First-principles data

We ran HSE06+D3(BJ)-ATM on ordered Si0.5Ge0.5O2 (I41md) and found that its calculated lowest direct bandgap is 5.078 eV.
When SnTe2Zn (R3m) is calculated with DFT-LDA, the calculated lowest direct bandgap is 0.634 eV.
When Ga2BiBr (R3m) is calculated with PBE0@PBE, the calculated lowest direct bandgap is 1.592 eV.
We ran r2SCAN meta-GGA on an ultrathin sheet of S4Se2TiZr2 and found that its calculated lowest direct bandgap is 0.722 eV.
When ordered AlAs0.5P0.5 (R3m) (biaxial ε∥ = +1%, (11-20) plane) is calculated with PBE0, the calculated lowest direct bandgap is 3.582 eV.
When As2PbS4 (Pnma) (biaxial ε∥ = +0.75%, (010) plane) is calculated with PBEsol0, the calculated lowest direct bandgap is 2.267 eV.
We ran HSE06@PBE on GaInO3 (R-3) and found that its calculated lowest direct bandgap is 3.472 eV. As measured, GaInO3 (β-Ga2O3 type, C2/m) has a band gap of 3.3 eV (approximate).
When ordered LiMnP0.25As0.75 (P4mm) is calculated with r2SCAN meta-GGA, the calculated lowest direct bandgap is 0.804 eV.
We ran MS2 on zinc-blende ScN (F-43m) and found that its calculated lowest direct bandgap is 2.623 eV. Measurements on ScN (rock-salt, Fm-3m) find a smallest direct gap of 2.1 eV.
We ran HSE06@PBE on O5Ta2 (Cmmm) and found that its calculated lowest direct bandgap is 4.520 eV. Experiment gives O5Ta2 (Amm2) a band gap of 4.0 eV (powder, diffuse reflectance).
When a sheet of GeSSe is calculated with HSE06@PBE, the calculated lowest direct bandgap is 1.345 eV.
We ran r2SCAN0 on GeTiO3 (Pm-3m) and found that its calculated lowest direct bandgap is 4.128 eV.
When Al2O6SrZr (Imm2) is calculated with GGA-PBEsol, the calculated lowest direct bandgap is 3.468 eV.
When ordered In0.5Ga0.5AlO3 (Cm) (-3% equibiaxial strain in (010), other strain components zero) is calculated with HSE06 hybrid DFT, the calculated lowest direct bandgap is 5.298 eV.
We ran GW (G0W0@PBE) on O4SiZr (Cmmm) and found that its calculated lowest direct bandgap is 3.160 eV.
We ran PBEsol0 on ordered Mg0.5Zn0.5S0.5Se0.5 (P3m1) (uniaxially strained by -0.8% along [0001]) and found that its calculated lowest direct bandgap is 3.694 eV.
When an ultrathin sheet of BiSbSeTe2 (in-plane uniaxial ε = +4.5%, ⊥ shortest lattice translation, other dimensions kept constant) is calculated with PW91, the calculated lowest direct bandgap is 0.750 eV.
We ran revTPSS on ordered W0.75Mo0.25S2 (Imm2) (uniaxially strained by -1% along [100]) and found that its calculated lowest direct bandgap is 1.502 eV. As measured, W0.75Mo0.25S2 (alloy, P63/mmc) has an optical gap of 1.9 eV (1 layer, reflectance contrast at room temperature).
We ran HSE06@PBE on HfSe2 (I41/amd) and found that its calculated lowest direct bandgap is 1.371 eV. Measurements on HfSe2 (1T, P-3m1) find a smallest direct gap of 2.02 eV (reflectivity).
We ran HSE06@PBE on gahnite (Al2O4Zn) and found that its calculated lowest direct bandgap is 5.952 eV.
We ran SCAN on MgO3Zn2 (P3m1) (biaxial ε∥ = +1.5%, (0001) plane) and found that its calculated lowest direct bandgap is 1.629 eV. Measurements on MgO3Zn2 (alloy, P63mc) find a band gap of 3.99 eV (film, optical transmission).
When an ultrathin sheet of ordered W0.5Mo0.5S2 is calculated with HSE06@PBE, the calculated lowest direct bandgap is 2.286 eV.
When ordered Ta1.5Nb0.5O5 (Pm) is calculated with PBE0@PBE, the calculated lowest direct bandgap is 4.906 eV.
We ran WC on ordered Zn0.75Cd0.25S0.5Se0.25Te0.25 (Cm) (+1.5% equibiaxial strain in (001), other strain components zero) and found that its calculated lowest direct bandgap is 0.303 eV.
We ran HSE06 hybrid DFT on an ultrathin sheet of GaTe and found that its calculated lowest direct bandgap is 2.765 eV.
When an ultrathin sheet of ordered W0.5Mo0.5SeTe is calculated with GGA-PBE, the calculated lowest direct bandgap is 0.340 eV.
We ran PBE+D3(BJ) on ordered HfS1.5Se0.5 (P3m1) and found that its calculated lowest direct bandgap is 1.339 eV.
We ran HSE06 hybrid DFT on Ga2InO6Sc (R3) (-3% equibiaxial strain in (0001), other strain components zero) and found that its calculated lowest direct bandgap is 5.107 eV.
When Al5InN6 (P2/m) is calculated with HSE06 hybrid DFT, the calculated lowest direct bandgap is 4.960 eV.
We ran HSE06@PBE on GaGeHSr (P3m1) and found that its calculated lowest direct bandgap is 0.950 eV.
We ran HSE03 on double perovskite F6K2LiSc (pressurized to 6 GPa) and found that its calculated lowest direct bandgap is 9.105 eV.
When HgS6Zn5 (P3m1) is calculated with PBE0@PBE, the calculated lowest direct bandgap is 2.749 eV.